Computed values

Q: What does DFT (PBEsol) give for Sc3V3N8 (P-6)?
A: The density ρ is 3.324 g/cm³, the mean distance to the closest neighbouring atom is 1.820 angstrom, the lattice constant a is 8.378 angstrom, the length of lattice vector c is 3.285 angstrom and the average nearest-neighbor distance at the 4-coordinate Sc site is 2.054 angstrom.

Task: estimate the DFT (r2SCAN) result for ZnO (F4̄3m).
Answer: shear modulus (VRH average) 41.88 GPa, aggregate Young's modulus Y (VRH) 115.2 GPa, C11 179.8 GPa, C12 140.0 GPa and C44 68.57 GPa
In the lab, ZnO (P63mc) shows a Young's modulus of 129 GPa (approximate, value used for microwire). In the lab, ZnO (wurtzite, P63mc) shows a shear modulus of 46.3 GPa (single crystal, 298 K, Hill average from single-crystal constants, ultrasonic pulse).

Q: What does DFT (PBE) give for InVSe₄ (P2₁/c) (magnetic moments reversed on every other (001) plane)?
A: The net magnetic moment μ is 0.00 μB per atom.

Q: What does DFT (PBEsol) give for PbSiC₂ (P3m1) (remark: without LO-TO splitting)?
A: The highest-frequency Γ mode without LO–TO splitting is 835 cm-1.

Q: What does optB86b-vdW give for a sheet of BiSbSe3?
A: The ionization potential (IP) is 5.88 eV.

Q: What does revTPSS give for Li2BiNbO6 (R3) (-1.5% biaxial strain in the (0001) plane, other dimensions held)?
A: The theoretical band gap is 1.75 eV.

Task: estimate the DFT (LDA) result for CaZnO₂ (R3̄m).
Answer: theoretical minimum vertical band gap 2.138 eV

Q: What does PET-MAD-S 1.6 (machine-learned potential) give for Al4SeS3 (Pm)?
A: The V/N is 23.9 Å3/atom.

Task: estimate the DFT (PBEsol) result for TiSiC₂ (P6₃mc).
Answer: C33 365.8 GPa, C44 33.93 GPa, polycrystalline Poisson's ratio ν (Hill average) 0.331, polycrystalline longitudinal elastic wave velocity vl 8.903 km s⁻¹, transverse elastic wave velocity in the polycrystal 4.476 km s⁻¹ and Debye temperature ΘD from the average sound velocity 660.5 K

Task: estimate the r²SCAN+D3(BJ)-ATM result for Cs2SeBr6 (Fm-3m) (+1% biaxial strain in the (001) plane).
Answer: V/N 35.0 Å3/atom

Task: estimate the DFT (PBEsol) result for gamma-Si3N4 (Fd-3m) (+1.6% biaxial strain in the (001) plane).
Answer: average in-plane stress (tensile positive) 8.846 GPa

Q: What does HSE06@PBE give for Ga₅AlN₆ (Cm)?
A: The theoretical minimum vertical band gap is 3.297 eV.

Q: What does HSE06@PBE give for a nanosheet of GaTe (at the lattice parameters of GaSe)?
A: The conduction band minimum below the vacuum level is 3.31 eV.

Q: What does DFT (PBEsol) give for YGaN₂ (Pmc2₁) (at the lattice parameters of InGaN₂)?
A: The mean distance to the closest neighbouring atom is 1.981 angstrom and the average nearest-neighbor distance at the 4-coordinate Y site is 2.202 angstrom.

Q: What does SevenNet-0 (machine-learned potential) give for α-Ta₂C (remark: without LO-TO splitting)?
A: The highest-frequency Γ mode without LO–TO splitting is 557 cm-1.

Q: What does DFT (r2SCAN) give for a sheet of WMoS4?
A: The conduction band minimum below the vacuum level is 5.82 eV.

Q: What does DFT (PBEsol) give for Na2Mg2CS (P4mm) (+1.5% biaxial strain in the (001) plane)?
A: The lattice constant a is 4.144 angstrom, the length of lattice vector c is 6.403 angstrom, the density ρ is 2.094 g/cm³, the mean distance to the closest neighbouring atom is 2.448 angstrom, the minimum first-shell distance around Na is 2.640 angstrom and the maximum distance from Na to its first-shell neighbors is 3.249 angstrom.

Q: What does DFT (PBEsol) give for HfMo2N3 (P-6m2) (-1.2% biaxial strain in the (0001) plane)?
A: The V/N is 10.2 Å3/atom.

Q: What does SevenNet-0 (machine-learned potential) give for Ru₂CoPtSi₈ (R3̄m)?
A: The V/N is 14.7 Å3/atom.

Q: What does DFT (PBE) give for K₂S₃ (Cmc2₁)?
A: The conduction-band effective mass is 0.58 m_e.

Task: estimate the DFT (PBEsol) result for MgAg (Cmcm).
Answer: formation energy from the elements -0.18 eV per atom
In experiments on MgAg (Pm-3m), the formation enthalpy is -36.9 kJ/mol (273 K, tin solution calorimetry).

Q: What does DFT (PBEsol) give for a nanosheet of WReS₂Se₂ (remark: doubtful)?
A: The work function φ is 4.54 eV.

Task: estimate the DFT (r2SCAN) result for Mn₂PCl (R3̄m).
Answer: net magnetic moment μ 0.00 μB per atom

Q: What does r²SCAN+rVV10 give for Y₄PO₄I (C2/m)?
A: The theoretical band gap is 0.58 eV.